ordered MoReS₃.₅Se₀.₅ (P3m1), at 1.5 gigapascals by HSE06+D3(BJ) => atomic volume 16.5 Å^3/atom
AlSiO₃ (P3̄1m), -1% strain applied along the [11̄00] axis by SCAN => directionally averaged hole effective mass (harmonic mean) 0.847 m_0
silver gallium telluride (AgGaTe₂) (I4̄2d) by PET-MAD-S 1.6 (machine-learned potential) => formation enthalpy -0.35 eV/atom [measured: formation enthalpy = -119.6 kJ/mol (298 K, EMF)]
CsNa2TaSe3O (Cm), at 3 GPa by LDA => theoretical direct band gap 2.638 eV
corundum-type In2O3 (R-3c), -1.5% uniaxial strain along [1-100] by PET-MAD-S 1.6+D3(BJ) (machine-learned potential) => atomic volume 12.6 Å^3/atom [measured: unstrained In2O3 (R-3c): volume = 12.61 Å³/atom (diffraction)]
ordered CsCd₀.₅Zn₀.₅F₃ (Fm3̄m) by HSE06 => theoretical direct band gap 5.624 eV
SnGe₂ (tin germanide) (C222₁) by SevenNet-0 (machine-learned potential) => compression modulus 45 GPa
Co2Pt4AuCu (P4mm), -1.5% biaxial strain in the (110) plane by HSE06 => density of electronic states g(E) within roughly 0.2 eV on either side of the Fermi level 0.335 states/eV per atom, spin polarization ratio near the Fermi energy -23.47 %, highest spin magnetic moment among all atomic sites 2.405 Bohr magnetons